First-principles data

wurtzite ZnS (space group P63mc), +2% biaxial strain in the (10-10) plane
functional: DFT (PBE)
V/N: 20.7 Å3/atom
observed: unstrained ZnS (P63mc): volume = 19.81 Å³/atom (diffraction)

TiMo (space group Cmmm)
functional: DFT (PBE)
N(E_F): 1.207 states/eV per atom
mean magnitude of the group velocity on the Fermi surface: 4.364 10⁵ m/s